With LDA, we obtain for Ga2ScN3 [I-4m2] a mean atomic volume of 12.0 Å3/atom.
With PBEsol, we obtain for fluorite-type mercury(II) fluoride (ε_[111] = -2.4%, uniaxial) a mean atomic volume of 14.2 Å3/atom. Measurements on unstrained HgF2 (Fm-3m) find a volume of 14.17 Å³/atom (diffraction).
Calculations on diamond cubic elemental tin with GFN1-xTB (tight binding) yield a mean atomic volume of 34.4 Å3/atom. As measured, it has a volume of 34.19 Å³/atom (diffraction).
With optB88-vdW, we obtain for TiWIrAl [F-43m] a mean atomic volume of 15.0 Å3/atom.
Calculations on TaVMoC2 [R3m] with PBE yield a mean atomic volume of 11.6 Å3/atom.
With r2SCAN, we obtain for hcp Hf [P63/mmc] a mean atomic volume of 22.3 Å3/atom. In experiments on Hf (P63/mmc), the volume is 22.35 Å³/atom (diffraction).
With PBE, we obtain for the molybdenum germanide MoGe [P-6m2, No. 187] a mean atomic volume of 16.0 Å3/atom.
With PET-OMAD-S (machine-learned potential), we obtain for fluorite-type SrCl2 [Fm-3m] a mean atomic volume of 27.5 Å3/atom. Experimentally, SrCl2 (Fm-3m) has a volume of 28.30 Å³/atom (diffraction).
With r2SCAN, we obtain for ceria (CeO2) [Fm-3m] (-2% biaxial strain in the (001) plane) a mean atomic volume of 13.0 Å3/atom. Measurements on unstrained CeO2 (Fm-3m) find a volume of 13.18 Å³/atom (298 K, diffraction).
With LDA, we obtain for B2 ruthenium monoaluminide [Pm-3m, No. 221] a mean atomic volume of 12.9 Å3/atom. Experimentally, it has a volume of 13.39 Å³/atom (diffraction).
With PET-OMAD-S (machine-learned potential), we obtain for chalcopyrite silver aluminum disulfide [I-42d, No. 122] a mean atomic volume of 20.7 Å3/atom. Experimentally, AgAlS2 (I-42d) has a volume of 20.80 Å³/atom (diffraction).
Calculations on NaSrP [P-62m] with rev-vdW-DF2 yield a mean atomic volume of 25.2 Å3/atom.
Calculations on diamond cubic elemental silicon [Fd-3m, No. 227] with Tersoff (force field) yield a mean atomic volume of 20.0 Å3/atom. In the lab, it shows a volume of 20.02 Å³/atom (diffraction).
With PBEsol+D3, we obtain for wurtzite zinc(II) sulfide [P63mc, No. 186] ((0001)-plane biaxial strain: -3%) a mean atomic volume of 17.9 Å3/atom. In the lab, unstrained ZnS (P63mc) shows a volume of 19.81 Å³/atom (diffraction).
With PBEsol, we obtain for A15 Mo3Ge a mean atomic volume of 14.8 Å3/atom.
Calculations on the Ti-Cu-Al compound TiCuAl [P3m1, No. 156] with PBEsol yield a mean atomic volume of 14.4 Å3/atom.